Simulation summary

When monoclinic Ba2TiO4 is calculated with MS2, the computed minimum direct energy gap is 4.68 eV.
Measurements on GdScO3 (Pnma) find a static permittivity of 23.8 (capacitance at room temperature). We ran r2SCAN, with HSE06's ε∞ on GdScO3 (Pnma) and found that its low-frequency dielectric constant is 25.8.
When K3Nb2AsSe11 (Cc) (structure relaxed with r2SCAN+rVV10) is calculated with PBE0, the computed bandgap is 2.61 eV.
In experiments on Ru2MnGe (Fm-3m), a = 5.985 Å (L21, 298 K). We ran r2SCANh on Heusler Ru2MnGe and found that its cell parameter a is 5.967 Å.
Experimentally, SnGeS3 (P21/c) has a band gap of 2.23 eV. We ran HSE06+D3 on SnGeS3 (P21/c) and found that its computed minimum direct energy gap is 2.34 eV.
Experiment gives PbSe (Fm-3m) a cohesive energy of 523 kJ/mol (heats of formation). When rock salt PbSe (Fm-3m) (structure relaxed with r2SCAN+rVV10) is calculated with AFQMC, the cohesive energy (Ec) is 3.56 eV atom⁻¹.
In the lab, Rb2TeBr6 (Fm-3m) shows an optical gap of 2.0 eV (300 K, diffuse reflectance). We ran B3LYP on vacancy-ordered double perovskite Rb2TeBr6 (Fm-3m) and found that its computed bandgap is 3.12 eV.
Experimentally, NaF (Fm-3m) has a formation enthalpy of -573.6 kJ/mol, or -2.972 eV/atom (villiaumite, 298 K). We ran r2SCAN0 on rock-salt NaF (Fm-3m) and found that its E_form is -3.01 eV atom⁻¹.
When KBr (Fm-3m) is measured, the shear modulus is 7.86 GPa (NaCl structure, polycrystal, 298 K, Voigt-Reuss-Hill average of single-crystal constants, from single-crystal elastic constants), the Young's modulus is 26.9 GPa (cubic, single crystal), the Poisson's ratio is 0.282 (isotropic average of measured elastic constants), the C11 is 34.76 GPa (NaCl structure, single crystal, 298 K, adiabatic, ultrasonic) and the C12 is 5.8 GPa (cubic, single crystal, 298 K). We ran PBE0 on rock salt KBr and found that its polycrystalline shear modulus G is 7.97 GPa, its Young's modulus of a randomly oriented polycrystal is 20.2 GPa, its Poisson's ratio (polycrystalline average) is 0.265, its elastic modulus C11 is 32.7 GPa, its elastic modulus C12 is 5.1 GPa and its elastic modulus C13 is 5.1 GPa.
We ran SCAN on CdSc2S4 (Fd-3m) and found that its V/N is 22.2 Å3/atom.
When Cd4As2I3 (Pa-3) is calculated with optB86b-vdW, the E_form is -0.34 eV atom⁻¹.
Experiment gives ZnAl2O4 (Fd-3m) a C44 of 139 GPa (spinel, single crystal, 298 K, Brillouin scattering). When ZnAl2O4 spinel (Fd-3m) is calculated with AM05, the elastic modulus C33 is 288 GPa, the elastic modulus C44 is 140 GPa and the elastic modulus C66 is 140 GPa.
We ran B3LYP on BaHgS2 (Pmc21) (structure relaxed with r2SCAN+rVV10) and found that its computed minimum direct energy gap is 2.36 eV.
Measurements on PrH2 (Fm-3m) find a volume of 13.80 Å³/atom (diffraction). We ran AM05 on PrH2 (Fm-3m) and found that its V/N is 13.9 Å3/atom.
When Zr3Al (Pm-3m) is calculated with HSE06+D3, the spin magnetic moment of Zr is 0.00 μB.
Experimentally, GaV4S8 (F-43m) has a band gap of 0.26 eV (cubic lacunar spinel, single crystal, 300 K, infrared reflectivity). When GaV4S8 (F-43m) (at the r2SCAN geometry) is calculated with HISS, the computed bandgap is 0.00 eV.
When L21 Ni2VGa is calculated with revPBE+D3, the spin magnetic moment of Ni is 0.00 μB and the spin magnetic moment of V is 0.00 μB.
Experimentally, HfAl3 (I4/mmm) has a = 3.989, c = 17.156 Å (ZrAl3 type). When D023 HfAl3 (I4/mmm) is calculated with DFT-PBEsol, the cell parameter a is 3.966 Å and the lattice parameter c is 17.043 Å.
In the lab, TmCd (Pm-3m) shows a = 3.66 Å. When B2 TmCd is calculated with B3LYP, the cell parameter a is 3.723 Å.
Experimentally, NaBF4 (Cmcm) has a formation enthalpy of -1844.7 kJ/mol (298 K). We ran DFT-PBE on ferruccite (NaBF4) and found that its E_form is -2.95 eV atom⁻¹.
When BP (F-43m) is measured, the formation enthalpy is -115.5 kJ/mol (cubic, 298 K). When cubic BP is calculated with BLYP, the E_form is -0.40 eV atom⁻¹.
Measurements on NaBiO3 (R-3) find a volume of 14.30 Å³/atom (diffraction). When ilmenite NaBiO3 (R-3) is calculated with MS2, the V/N is 14.3 Å3/atom.
When pyrochlore Sn2Ta2O7 is calculated with DFT (r2SCAN), the computed bandgap is 1.65 eV.
Experimentally, Fe2B2O5 (P-1) has a band gap of 3.6 eV (absorption edge from diffuse reflectance). When Fe2B2O5 (P-1) (structure optimized with r2SCAN+U) is calculated with LC-ωPBE, the computed minimum direct energy gap is 9.63 eV.